DFT results

Ge<sub>3</sub>Br<sub>2</sub>I<sub>4</sub> (P-3m1, no. 164) | optB88-vdW | bulk modulus 18 GPa
Al<sub>4</sub>AsN<sub>3</sub> (P-43m, no. 215) | DFT-PBEsol (remark: doubtful: the k-mesh, or the interpolation on it, may be too coarse) | bulk modulus 114 GPa
ScCu<sub>2</sub>InO<sub>4</sub> (P-3m1, no. 164) | DFT (LDA) | bulk modulus 154 GPa
body-centered cubic Nb | DFT-PBEsol | bulk modulus 185 GPa [experiment: bulk modulus = 170.2 GPa (300 K)]
WGe (P-6m2, no. 187) | DFT-r2SCAN | bulk modulus 212 GPa
tetragonal BiOBr (P4/nmm) | DFT (LDA) | bulk modulus 51 GPa
fcc Fe (Fm-3m) | PET-OMat-S (machine-learned potential) (remark: not the ground state) | bulk modulus 106 GPa [experiment: bulk modulus = 127 GPa (fcc, zero-pressure term of linear pressure fit, synchrotron X-ray diffraction)]
ScTaB4 (Pmmm) | PET-OMAD-S (machine-learned potential) | bulk modulus 222 GPa
HfMo2N3 (P-6m2) | MACE-MPA-0 (machine-learned potential) | bulk modulus 326 GPa
Mg<sub>2</sub>Mn<sub>3</sub>AlSe<sub>8</sub> (R-3m, no. 166) | MACE-MPA-0 (machine-learned potential) | bulk modulus 59 GPa
stishovite (SiO2) (P42/mnm) | PET-OMAD-S (machine-learned potential) | bulk modulus 281 GPa [experiment: bulk modulus = 298 GPa (stishovite, isothermal, derived from shock data, shock Hugoniot data)]
chair graphane (CH) | rev-vdW-DF2 | bulk modulus 81 GPa
PdSi (P2<sub>1</sub>3, no. 198) | DFT-PBE | bulk modulus 149 GPa
YSbO4 (I41/amd) | DFT-PBEsol | bulk modulus 131 GPa
KHgCl<sub>3</sub> (Pm-3m, no. 221) | optB88-vdW | bulk modulus 34 GPa
ordered RuGe<sub>0.25</sub>Si<sub>0.75</sub> (R3, no. 146) | DFT-PBEsol | bulk modulus 222 GPa
PtIrSi (F-43m) | PET-OMat-S (machine-learned potential) | bulk modulus 224 GPa
CsPbI<sub>3</sub> (Pm-3m, no. 221), cell parameters taken from CsPbBr<sub>3</sub> | PBE+D3(BJ) | bulk modulus 39 GPa [experiment: unstrained CsPbI3 (Pnma): bulk modulus = 14 GPa (powder, synchrotron XRD in a diamond anvil cell)]
C40 VSi2 (P6422) | DFT-r2SCAN | bulk modulus 189 GPa [experiment: bulk modulus = 167.2 GPa (single crystal, Hill average of measured single-crystal elastic constants)]
Al2O3 (R-3) | r2SCAN+D3(BJ) | bulk modulus 215 GPa [experiment: Al2O3 (corundum, R-3c): bulk modulus = 251 GPa (adiabatic)]
ScTaIr6B (F-43m) | MACE-MPA-0 (machine-learned potential) | bulk modulus 319 GPa
ordered Mg<sub>0.5</sub>Zn<sub>0.5</sub>Te (R3m, no. 160) | DFT (LDA) | bulk modulus 46 GPa
NiO (R-3m, no. 166) | WC | bulk modulus 217 GPa [experiment: bulk modulus = 170.99 GPa (trigonal, single crystal, 296 K, isothermal, Hill average, ultrasonic pulse)]
Sc2Y3In3O12 (R3) | MACE-MPA-0 (machine-learned potential) | bulk modulus 148 GPa